With PBE, we obtain for ordered Ga0.5Al0.5P in P-4m2 (+0.5% biaxial strain parallel to (001)) an a-axis length of 3.916 Å, a unit cell dimension c of 10.94 Å, a density of 3.140 g/cm³, a nearest-neighbor distance averaged over all atoms of 2.386 Å, a minimum first-shell coordination distance d_min of Ga of 2.389 Å and a maximum distance from Ga to its first-shell neighbors of 2.392 Å.
Calculations on HfZrTa2O8 in Pm (-3% uniaxial strain along [100]) with r2SCAN yield an a-axis length of 5.232 Å, a unit-cell parameter b of 3.322 Å, a unit cell dimension c of 7.841 Å, a density of 9.605 g/cm³, a nearest-neighbor distance averaged over all atoms of 2.062 Å and a minimum first-shell coordination distance d_min of Hf of 2.048 Å.
Calculations on Ag2 Ta1 W1 in Imm2 (at 3 gigapascals) with PBEsol yield an a-axis length of 3.018 Å, a unit-cell parameter b of 4.839 Å, a unit cell dimension c of 9.125 Å, a density of 14.46 g/cm³ and a nearest-neighbor distance averaged over all atoms of 2.663 Å.
With PBE+U, we obtain for Cu7 Ni1 O8 in R-3m an a-axis length of 5.980 Å and a unit cell dimension c of 15.51 Å.
Calculations on Mg1 O6 Sn2 Zn1 in R3 (+1.5% biaxial strain parallel to (0001)) with PBEsol yield an a-axis length of 5.369 Å, a unit cell dimension c of 13.93 Å, a density of 6.064 g/cm³, a nearest-neighbor distance averaged over all atoms of 2.050 Å, a minimum first-shell coordination distance d_min of Sn of 2.045 Å and a maximum distance from Sn to its first-shell neighbors of 2.156 Å.
With PBEsol, we obtain for O8 Si1 Sn6 in P63mc (-2.4% biaxial strain parallel to (0001)) an a-axis length of 7.088 Å, a unit cell dimension c of 11.94 Å, a density of 5.553 g/cm³, a nearest-neighbor distance averaged over all atoms of 1.938 Å, a minimum first-shell coordination distance d_min of Sn of 2.068 Å and a maximum distance from Sn to its first-shell neighbors of 2.099 Å. Measurements on unstrained O8 Si1 Sn6 (P63mc) find a = 7.374, c = 11.96 Å (diffraction).
Calculations on tetragonal rutile SnO2 with PBE yield an a-axis length of 4.828 Å, a unit cell dimension c of 3.238 Å, a density of 6.632 g/cm³ and a nearest-neighbor distance averaged over all atoms of 2.089 Å. Experimentally, it has a = 4.72, c = 3.18 Å (powder, room-temperature XRD) and a density of 6950 kg/m³, or 6.95 g/cm³ (tetragonal, 293 K).
Calculations on Al12 Fe1 Ni1 in Amm2 with PBE yield an a-axis length of 8.771 Å, a unit-cell parameter b of 7.492 Å and a unit cell dimension c of 6.486 Å.